Computed values

Q: What does DFT-PBE give for SnScSe₂I (space group I4̄m2, tetragonal) (+3% uniaxial strain along [001])?
A: The V/N is 34.6 Å^3/atom.

Task: estimate the PET-OMat-S (machine-learned potential) result for Ni2Pd4Ge2Si (space group Pm).
Answer: shear modulus (VRH average) 40.77 GPa and Young's modulus E in the Hill approximation 111.9 GPa

Task: estimate the PET-OMat-S (machine-learned potential) result for ordered NbAs₀.₂₅P₀.₇₅ (space group Pmm2, orthorhombic).
Answer: V/N 16.6 Å^3/atom

Task: estimate the DFT-PBE result for rock-salt lithium bromide (space group Fm3̄m, cubic) (+5.4% shear strain between [001] and [110]) (remark: without LO-TO splitting).
Answer: highest Γ-point phonon frequency 143 1/cm
Experimentally, LiBr (Fm-3m) has a highest zone-centre phonon of 171 cm⁻¹ (film, 295 K, far-infrared transmission minimum).

Task: estimate the DFT-PBE result for Ga₅Cr₂Nb₄ (space group Ibam, orthorhombic).
Answer: formation energy -0.20 eV atom⁻¹

Q: What does PW91 give for SnCdS₂ (space group Pmm2, orthorhombic) (on the lattice of PbSnS2)?
A: The electronic density of states near the Fermi level (within about 0.2 eV) is 0.135 states/eV per atom.

Q: What does PBE+D4 give for ordered Rb₁.₅K₁.₅AgO (space group P4̄m2, tetragonal)?
A: The formation energy is -0.48 eV atom⁻¹.

Q: What does DFT-PBEsol give for ordered Sn₀.₅Ge₀.₅S₀.₅Te₀.₅ (space group R3m, rhombohedral) (-1.2% biaxial strain in the (0001) plane)?
A: The strain energy E_s is 2.199 meV atom⁻¹ and the mean biaxial stress (tension positive) is -1.122 GPa.

Task: estimate the DFT-PBEsol result for HfGeSi₄N₈ (space group Pm, monoclinic) (+0.75% uniaxial strain along [010]).
Answer: lattice parameter along the a axis 7.842 Å, lattice constant b 3.034 Å, c-axis lattice parameter 7.865 Å, volumetric mass density 4.777 g cm⁻³, mean nearest-neighbour (NN) spacing 1.763 Å and smallest first-neighbour distance of hafnium 1.952 Å

Task: estimate the PET-OMat-S (machine-learned potential) result for ZnCdMgO₃ (space group Cm, monoclinic) (at 8 GPa).
Answer: V/N 12.9 Å^3/atom

Task: estimate the DFT-PBE result for a two-dimensional structure of arsenic triselenide.
Answer: calculated smallest valence-to-conduction band gap at the same k-point 1.127 eV

Task: estimate the DFT-r2SCAN result for Si₅CGe₄ (space group R3m, rhombohedral) (+1% uniaxial strain along [0001]).
Answer: lattice parameter along the a axis 3.769 Å, c-axis lattice parameter 46.83 Å, volumetric mass density 3.831 g cm⁻³, mean nearest-neighbour (NN) spacing 2.249 Å, smallest first-neighbour distance of carbon 1.909 Å and d_max from C to its first coordination shell 1.909 Å

Task: estimate the DFT-PBEsol result for ordered Cd₀.₅Zn₀.₅SnO₃ (space group R3, rhombohedral) (R3 order with 50% unlike pairs).
Answer: formation energy -1.48 eV atom⁻¹

Task: estimate the GFN1-xTB (tight binding) result for MoSSe (space group P6̄m2, hexagonal) (+2.25% shear strain between [11-20] and [1-100]).
Answer: m_e* 0.81 m₀

Q: What does vdW-DF give for RuHfSr₂O₆ (space group I4/m, tetragonal)?
A: The formation energy is -2.88 eV atom⁻¹.

Q: What does DFT-PBE give for rhombohedral perovskite potassium niobate?
A: The energy relative to the P4mm phase is -2.06 meV atom⁻¹.

Task: estimate the DFT-PBEsol result for Ge₂SnN₄ (space group Pm, monoclinic).
Answer: calculated band gap 1.05 eV

Task: estimate the MACE-MPA-0 (machine-learned potential) result for Rh₂Ni (space group I4/mmm, tetragonal).
Answer: formation energy 0.04 eV atom⁻¹

Q: What does DFT-r2SCAN give for a two-dimensional structure of molybdenum ditelluride?
A: The average two-dimensional elastic modulus E_2D is 82.06 N/m.

Q: What does DFT-PBEsol give for SnTl₂F₆ (space group P3̄m1, trigonal)?
A: The formation energy is -2.23 eV atom⁻¹.

Task: estimate the DFT-PBE result for ordered Cd₀.₂₅Zn₀.₇₅ (space group Pmm2, orthorhombic).
Answer: lattice parameter along the a axis 2.994 Å, lattice constant b 4.344 Å, c-axis lattice parameter 5.327 Å, volumetric mass density 7.395 g cm⁻³ and mean nearest-neighbour (NN) spacing 2.757 Å

Q: What does PET-OMAD-S+D3(BJ) (machine-learned potential) give for sodium hexafluoroantimonate (space group Fm3̄m, cubic) (+1.6% uniaxial strain along [110])?
A: The strain energy E_s is 0.194 meV atom⁻¹ and the σ_uniaxial (tensile > 0) is 0.221 GPa.

Q: What does DFT-PBE give for Pb2NbZrO6 (space group P4/mmm)?
A: The electronic density of states near the Fermi level (within about 0.2 eV) is 0.351 states/eV per atom.

Q: What does DFT-PBE give for Sb2AlAs3 (space group P3m1)?
A: The formation energy is -0.02 eV atom⁻¹.